MgZn2P2 in P-3m1 was studied in PET-OMat-S (machine-learned potential), where its G_VRH equals 35.96 GPa, its Young's modulus (Voigt–Reuss–Hill average) equals 91.80 GPa, its stiffness matrix element C11 equals 139.3 GPa, its stiffness matrix element C12 equals 48.98 GPa, its stiffness matrix element C13 equals 29.91 GPa and its stiffness matrix element C33 equals 123.1 GPa. GaAsTe2 in R-3m was studied in WC, where its volume equals 26.1 Å3/atom. Ta2AlGaB2 in Pm was studied in LDA, where its density of states N(E) averaged over approximately E_F ± 0.4 eV equals 0.365 states/eV per atom and its ΔH_mix relative to TaAlB (Cmcm) and TaGaB (Cmcm) equals -2.345 meV/atom. SrSnS2 in R-3m (on the lattice of SrPbS2) was studied in HSE06, where its calculated lowest direct band-gap energy E_dir equals 1.953 eV. Within DD-r2SCANH, Ge4RuP4 in P1 (+3% biaxial strain in the (001) plane) is found to have a calculated lowest direct band-gap energy E_dir of 1.658 eV. WMoSi2C4 in P3m1 (+2% uniaxial strain along [0001], other dimensions held) was studied in r2SCAN, where its average nearest-neighbor distance equals 1.938 angstrom, its minimum distance from C to its nearest neighbors equals 1.893 angstrom and its maximum first-shell bond length around carbon equals 2.149 angstrom. Within HSEsol, Na2PtI6 in R-3 (-1.5% uniaxial strain along [11-20]) is found to have a calculated E_gap of 1.65 eV. SrCaBiSbO6 in R3 was studied in SevenNet-0 (machine-learned potential), where its ΔH_f equals -2.08 eV/atom. Within PET-MAD-S 1.6 (machine-learned potential), MgZrAu2 in P63/mmc (remark: without LO-TO splitting) is found to have a highest Γ-point phonon frequency of 292 cm-1. Within HSEsol, Ag in Fm-3m is found to have a calculated E_gap of 0.00 eV. In experiments on it, the band gap is 0 eV (a metal, no gap). W2GaC in R3m was studied in SevenNet-0 (machine-learned potential), where its ΔH_f equals -0.05 eV/atom. Within HISS+SOC, YInSc2Te2 in P4mm is found to have a density of states N(E) averaged over approximately E_F ± 0.2 eV of 0.584 states/eV per atom. CaPbHf2O6 in Imm2 was studied in r2SCAN, where its directional harmonic mean hole mass ⟨1/m_h*⟩⁻¹ equals 1.725 m_0. BaIn2TeSe3 in C2 (-1% biaxial strain in the (100) plane) was studied in r2SCAN, where its low-frequency dielectric constant equals 11.2. Within PET-MAD-S 1.6 (machine-learned potential), BaPdIn in P-6m2 is found to have a volume of 30.1 Å3/atom. Within B3LYP+SOC, Na2CaSnCl6 in R3 is found to have a calculated E_gap of 5.04 eV. Within PET-OMAD-S (machine-learned potential), K3Cu3Sb2 in R-3m is found to have a lowest zone-centre optic mode frequency (negative when imaginary) of -47.55 cm-1. SrIrRhO6 in P312 was studied in AM05, where its net magnetic moment μ equals 0.14 μB/atom. Within vdW-DF3-opt2, NbW in Imma is found to have a calculated E_gap of 0.00 eV. MgZnGe2P4 in I-4 was studied in HSE12s, where its calculated E_gap equals 2.05 eV. Ag3Au2Zn in P4/mmm was studied in BLYP, where its volume equals 19.2 Å3/atom. Within r2SCAN, ZrIr2Zn in P4/mmm is found to have a c-axis resistivity scaling figure of merit (ρ_0λ) of 17.23 10⁻¹⁶ Ω m². Ba2TlInBr5Cl in P1 was studied in r2SCAN, where its lowest zone-centre optic mode frequency (negative when imaginary) equals 31.91 cm-1, its ε_∞ (isotropic average) equals 3.194 and its directionally averaged long-wavelength refractive index equals 1.787. 2H-ScCuO2 in P63/mmc (+1.12% shear strain between [0001] and [11-20]) was studied in PET-OMAD-S (machine-learned potential) (remark: doubtful: differences from other cells or methods may come from unequal k-meshes, smearings or other settings), where its lattice thermal conductivity (κ_xx + κ_yy + κ_zz)/3 at room temperature equals 9.122 W/mK, its basal-plane (⊥ c) lattice thermal conductivity at room temperature equals 9.877 W/mK, its c-axis component of the lattice thermal conductivity tensor at room temperature equals 7.613 W/mK and its orientation-averaged phonon thermal conductivity at room temperature for isotopically pure material equals 9.180 W/mK. AcKSe2 in R-3m (-3% biaxial strain in the (0001) plane) was studied in r2SCAN, where its a-axis lattice constant equals 4.439 angstrom, its c lattice constant equals 23.53 angstrom, its mass per unit volume equals 5.261 g/cm^3, its average nearest-neighbor distance equals 3.167 angstrom, its minimum distance from K to its nearest neighbors equals 3.359 angstrom and its maximum first-shell bond length around potassium equals 3.359 angstrom. Within PBEsol, Cs2PdBr4 in I4/mmm (on the lattice of Rb2PdBr4) is found to have a lowest zone-centre optic mode frequency (negative when imaginary) of 11.07 cm-1, an ε_∞ (isotropic average) of 3.298 and a directionally averaged long-wavelength refractive index of 1.816. LaAgSSe in R-3m was studied in HSE06, where its CBM effective mass equals 0.43 m_0. In2Al2P3As in P-4m2 (-1.5% uniaxial strain along [110]) was studied in GFN1-xTB (tight binding), where its elastic strain energy equals 0.860 meV/atom and its tension-positive uniaxial stress equals -0.761 GPa. Within HSEsol, NaInS2 in P3m1 is found to have a calculated lowest direct band-gap energy E_dir of 2.873 eV. Within rev-vdW-DF2, LaHf3 in P-6m2 is found to have a density of states N(E) averaged over approximately E_F ± 0.2 eV of 0.952 states/eV per atom and an avg. Fermi velocity v_F of 2.745 10⁵ m/s. Bi2O2Se in I4/mmm (-0.5% uniaxial strain along [100]) was studied in r2SCAN, where its calculated lowest direct band-gap energy E_dir equals 1.770 eV. Within PET-OMAD-S (machine-learned potential), ordered RuGa0.5Al0.5 in Fm-3m is found to have a speed of sound (longitudinal, polycrystalline) of 5.946 km/s, a v_t (polycrystal) of 3.154 km/s and a Debye characteristic temperature from elastic data of 443.6 K.